First-principles data

ZnGa₂GeO₆ (P-3m1, #164) by MACE-MPA-0+D3(BJ) (machine-learned potential) -> V/N 11.2 A^3/atom
Hg₂Zn₂Se₃Te (Cm, #8), (001) in-plane biaxial strain of +2.4% by PBEsol -> V/N 27.3 A^3/atom
PdSnF₆ (R-3m, #166) by r2SCAN -> V/N 13.1 A^3/atom
La₇YSe₁₂ (C2, #5) by HSE06 -> V/N 34.4 A^3/atom
Ag2CdPbS4 (I-42m) by r²SCAN+SOC -> V/N 25.3 A^3/atom
Sr₂PbS₄ (P2₁/m, #11) by LDA -> V/N 25.8 A^3/atom
MgCd2STe2 (C2) by PBEsol0+SOC -> V/N 26.8 A^3/atom
TbSF (P4/nmm) by r2SCAN -> V/N 16.5 A^3/atom [measured: volume 16.55 Å³/atom (diffraction)]
RbScTe₂ (R-3m, #166), uniaxial [1-100] strain of -1% by LDA -> V/N 31.3 A^3/atom
InGa₇Se₆S₂ (P3m1, #156) by rVV10 -> V/N 25.4 A^3/atom
β-Sn by PET-OMat-S (machine-learned potential) -> V/N 28.5 A^3/atom [measured: volume 27.05 Å³/atom (diffraction)]
Hg₄Cu₄As₃P (I4mm, #107) by PBEsol -> V/N 17.6 A^3/atom
SrPd (Cmcm, #63) by AM05 -> V/N 26.6 A^3/atom
MgBi2O6 (P42/mnm), +1% uniaxial strain along [001] by AM05 -> V/N 12.9 A^3/atom
ordered SnS₁.₇₅Se₀.₂₅ (R3m, #160), at p = 1.5 GPa by r2SCAN -> V/N 23.4 A^3/atom
AlInSi₂S₆ (Cm, #8), uniaxial [100] strain of +1.2% by MACE-MPA-0+D3(BJ) (machine-learned potential) -> V/N 21.1 A^3/atom
Ba₂InO₃Br (P4/nmm, #129), (001) in-plane biaxial strain of +1% by PBEsol+D3(BJ) -> V/N 19.5 A^3/atom
Y₂ScInN₄ (Pmmm, #47), at p = 2.5 GPa by r2SCAN -> V/N 13.3 A^3/atom
Ti₂SnO₆ (P-31m, #162) by MACE-MPA-0 (machine-learned potential) -> V/N 11.2 A^3/atom
Rb₂SnCd₂Te₄ (C2/m, #12) by r2SCAN -> V/N 36.9 A^3/atom
Al₃InPAsSb₂ (Amm2, #38) by r²SCAN+D3(BJ) -> V/N 26.3 A^3/atom
RhPdZnAl (P4mm) by r²SCAN+D3(BJ)-ATM -> V/N 13.5 A^3/atom
CuAuSn (I4/mmm, #139), (001) in-plane biaxial strain of +0.5% by r2SCAN -> V/N 18.2 A^3/atom
delta-Pd₂Al₃ (P-3m1, #164), (11-20) in-plane biaxial strain of +1% by EAM (force field) -> V/N 17.4 A^3/atom
CaPdTe (P-6m2, #187) by PBEsol -> V/N 23.7 A^3/atom
B1 AlN, uniaxial [111] strain of +1.6% by PET-OMAD-S (machine-learned potential) -> V/N 8.4 A^3/atom [measured: unstrained AlN (P63mc): volume 10.43 Å³/atom (diffraction)]
Li₂AlGaI₈ (C2, #5), uniaxial [001] strain of +0.75% by PBEsol -> V/N 39.1 A^3/atom
YNi4Si (Cmmm) by GAM -> V/N 13.5 A^3/atom
AlAsO₄ (F-43m, #216) by r²SCAN-L -> V/N 20.0 A^3/atom [measured: AlAsO4 (P3121): volume 13.66 Å³/atom (diffraction)]
Bi₂Te₃ (Pnma, #62) by rVV10 -> V/N 36.3 A^3/atom [measured: Bi2Te3 (R-3m): volume 33.95 Å³/atom (diffraction)]
NiSi2 (Fm-3m) by LAK -> V/N 13.3 A^3/atom [measured: volume 13.17 Å³/atom (diffraction)]
HfMnCoRh (F-43m, #216) by r2SCAN -> V/N 14.9 A^3/atom